Calculated properties

| Crystal | Space group | Case | Functional | Remark | Result | measured |
|---|---|---|---|---|---|---|
| AgOTeY | No. 160 | - | DFT (r2SCAN) | doubtful: it includes the strain energy of another functional's geometry | formation energy -1.58 eV/atom | - |
| Br₃Cl₃K₂Os | No. 42 | - | DFT (r2SCAN) | - | net magnetic moment 0.22 μB/atom | - |
| Ga₃InSe₄ | No. 156 | - | r2SCAN+D3(BJ) | - | volume 25.6 Å³/atom | - |
| W2SeTe3 | P3m1 | -0.8% biaxial strain in the (0001) plane | PBE+D3(BJ) | doubtful | mean electronic relative permittivity 16.17; long-wavelength refractive index (mean over directions) 4.021 | - |
| I₆RbSn₂Tl | No. 123 | - | PET-OMat-S (machine-learned potential) | - | lowest optical phonon at the zone centre (negative if imaginary) -33.80 cm⁻¹ | - |
| B₅InN₆ | No. 156 | - | r2SCAN+D3(BJ)-ATM+SOC | - | volume 10.7 Å³/atom | - |
| Hf2ZrTiO8 | C222 | - | DFT (PBEsol) | - | lattice constant a 5.562 Å; lattice constant b 10.33 Å; lattice constant c 5.571 Å; density 6.476 g/cm³; mean distance to the nearest neighbour 2.004 Å; shortest distance from Zr to its first shell of neighbours 2.081 Å | - |
| NSTa₂ | No. 38 | - | DFT (PBEsol) | - | density 12.31 g/cm³; mean distance to the nearest neighbour 2.161 Å; lattice constant a 5.935 Å; lattice constant b 9.159 Å; lattice constant c 6.076 Å | - |
| CSi₁₁ | No. 5 | - | DFT (r2SCAN) | - | calculated smallest direct gap 0.581 eV | - |
| Cd₂SeTe | - | two-dimensional (2D) nanosheet | rev-vdW-DF2 | doubtful | work function 5.11 eV | - |
| CaO₆SrTi₂ | No. 121 | 4 GPa | DFT (LDA) | - | calculated smallest direct gap 2.297 eV | - |
| CaCdGeP₂ | No. 186 | under uniaxial strain of +1% in the [112̄0] direction | hybrid DFT (HSE06) | - | calculated smallest direct gap 0.510 eV | - |
| ReSSe₃W | - | two-dimensional (2D) nanosheet | DFT (PBE) | - | density of states within about 0.2 eV of the Fermi level 0.406 states/eV per atom | - |
| CuPt-ordered AsGa₂P | - | - | DFT (r2SCAN) | - | calculated band gap 1.51 eV | AsGa2P (alloy, F-43m): band gap 2.0 eV (300 K) |
| MoSe₄Sn | - | two-dimensional (2D) nanosheet, uniaxial strain of +2.4% in the sheet plane, transverse to the shortest primitive vector, no Poisson relaxation | DFT (LDA) | - | work function 5.44 eV | - |
| magnesium monoxide (MgO) | No. 225 | - | DFT (PBE) | - | mean electronic relative permittivity 3.164 | electronic permittivity 3 (square of refractive index) |
| cubic rubidium trifluorocadmate | No. 221 | - | DFT (r2SCAN) | - | bulk modulus 66 GPa | bulk modulus 61.4 GPa (perovskite (cubic), 298 K, adiabatic, ultrasonic pulse) |
| Zr4CN3 | Pm-3m | -4.5% biaxial strain in the (001) plane | DFT (LDA) | - | calculated band gap 0.00 eV | - |
| GeO₄Sn₂Zn | No. 8 | - | rev-vdW-DF2 | - | formation energy -1.24 eV/atom | - |
| Au₃In₂Sn | No. 12 | - | DFT (PBEsol) | - | formation energy -0.10 eV/atom | - |
| C₂HfSi | No. 8 | - | DFT (PBEsol) | - | shortest distance from Hf to its first shell of neighbours 2.104 Å; longest distance from Hf to its first shell of neighbours 2.222 Å | - |
| rock-salt PbSe | Fm-3m | -1% biaxial strain in the (001) plane | revTPSS | - | energy relative to the unstrained cell 2.731 meV/atom; mean in-plane stress, positive in tension -1.540 GPa | - |
| W | Fm-3m | - | rSCAN | - | density of states within about 0.2 eV of the Fermi level 1.269 states/eV per atom; mean Fermi velocity 4.878 10⁵ m/s | - |
| InGa3AlAs5 | Imm2 | - | SevenNet-0 (machine-learned potential) | - | elastic Debye temperature 255.4 K | - |